According to HSE06@PBE, vacancy-ordered double perovskite Cs2PtI6 has a calculated band gap of 1.27 eV. Experimentally, it has an optical gap of 1.3 eV (powder, UV-vis-NIR with integrating sphere).